C10H8O4 (C2/c): calculated and measured properties

Volume
- lab: 9.23 Å³/atom (150 K, diffraction)
- calculated, r2SCAN+rVV10: 8.49 Å³/atom